Compound; Space group; Case; Method; Remark; Result; observed
Cu2Nb2O7; C2; -; CHGNet 0.3.0 (machine-learned potential); -; volume 17.4 Å³/atom; -
CdZnPt2F12; P-1; -4.5% biaxial strain in the (001) plane; PBE; -; "lattice constant a 4.968 Å; lattice constant b 5.342 Å; lattice constant c 9.605 Å; density 6.072 g/cm³; mean distance to the nearest neighbour 1.985 Å; shortest distance from Cd to its first shell of neighbours 2.250 Å"; -
rhombohedral AgHP2O6; R32, no. 155; -; MACE-MPA-0 (machine-learned potential); -; lowest optical phonon at the zone centre (negative if imaginary) -1158 cm⁻¹; -
tetragonal Zr2HfCN2; I4/mmm, no. 139; -; MACE-MPA-0 (machine-learned potential); -; elastic constant C44 144.8 GPa; -
Li8Cu3Co2O10; Cm; -; r2SCAN; -; magnetic moment 0.04 μB/atom; -
L10 MnGa; P4/mmm; at 3 GPa; AM05; -; magnetic moment 1.23 μB/atom; -
tetragonal K2SnCl6; -; -1.5% strain applied along the [001] axis; PBE0@PBE; -; computed smallest direct gap 4.769 eV; -
rock-salt GeS; -; under 10 GPa; PBEsol; -; volume 17.0 Å³/atom; GeS (Pnma) at ambient pressure: volume = 20.48 Å³/atom (diffraction)
half-Heusler DyNiSb; -; -; PBE+U; -; volume 21.6 Å³/atom; volume = 20.92 Å³/atom (diffraction)
orthorhombic Pt2GeSi; Pmc2_1, no. 26; (001) biaxial strain, ε = -3%; r2SCAN; -; "lattice constant a 3.551 Å; lattice constant b 5.870 Å; lattice constant c 5.916 Å; density 13.22 g/cm³; mean distance to the nearest neighbour 2.426 Å; shortest distance from Pt to its first shell of neighbours 2.408 Å"; -
orthorhombic Pb2Si; Imm2, no. 44; -; MACE-MPA-0 (machine-learned potential); -; volume 33.7 Å³/atom; -
tetragonal Cs2AgYF6; P4/mmm, no. 123; P4/mmm atomic arrangement with 67% mixed pairs; LDA; -; volume 18.4 Å³/atom; -
orthorhombic Cr2ZrTiN4; Pmm2, no. 25; +1.5% strain applied along the [010] axis; MACE-MPA-0 (machine-learned potential); -; "energy relative to the unstrained cell 2.055 meV/atom; uniaxial stress, positive in tension 4.388 GPa"; -
Zr4GeSi7; C2; -; LDA; doubtful: it includes the strain energy of another functional's geometry; formation energy -0.65 eV/atom; -
ScHfSi; P63/mmc; -; PBE; doubtful: it includes the strain energy of another functional's geometry; formation energy -0.48 eV/atom; -
hexagonal NiP; P6_3/mmc, no. 194; lattice fixed to that of NiAs; PBE; -; "density of states within about 0.2 eV of the Fermi level 0.678 states/eV per atom; mean Fermi velocity 4.466 10⁵ m/s; largest spin moment on one atom 0.000 μB"; -